formula  space group  system  method  remark  result  experiment
ruthenium monoaluminide  P-6m2  -  LDA  -  average volume per atom 13 A^3/atom  RuAl (Pm-3m): volume 13.39 Å³/atom (diffraction)
ScGaAl2N4  P4mm  -  SevenNet-l3i5+D3(BJ) (machine-learned potential)  -  modulus of rigidity (Hill average) 139.2 GPa; isotropic Young's modulus in the Voigt–Reuss–Hill (VRH) scheme 346.6 GPa; C11 440.2 GPa; C12 59.00 GPa; C13 167.2 GPa; C33 372.0 GPa  -
Pd  Fm-3m  -  rVV10  -  density of states N(E) averaged over approximately EF ± 0.2 eV 2.283 states/eV per atom; Fermi-surface average of vF 2.672 10⁵ m/s; modulus of rigidity (Hill average) 40.14 GPa; isotropic Young's modulus in the Voigt–Reuss–Hill (VRH) scheme 111.2 GPa; C11 190.1 GPa; C12 147.4 GPa  shear modulus 46 GPa, Young's modulus 117 GPa (cold worked), C11 226.2 GPa (280 K), C12 176.1 GPa (0 K, low-temperature limit)
Hf2VCN2  P3m1  -  optB88-vdW  -  density of states N(E) averaged over approximately EF ± 0.2 eV 0.387 states/eV per atom  -
Zr3Al  Pm-3m  -  PBE  -  density of states N(E) averaged over approximately EF ± 0.4 eV 0.878 states/eV per atom; enthalpy of mixing ΔH_mix with respect to pure Fm-3m zirconium and Fm-3m aluminum -334.6 meV/atom  -
CsK2Bi  Fm-3m  on the lattice of CsK2Sb  LDA  -  calculated bandgap 0.4 eV  -
WC-type tantalum(III) nitride  -  -  PET-OMAD-S (machine-learned potential)  without LO-TO splitting  highest phonon wavenumber at q = 0 (without LO–TO splitting) 534 cm^-1  -
AlBPSb  P3m1  at 12 GPa  PBEsol+D3(BJ)  -  harmonic mean of the directional hole effective masses 0.311 m_0  -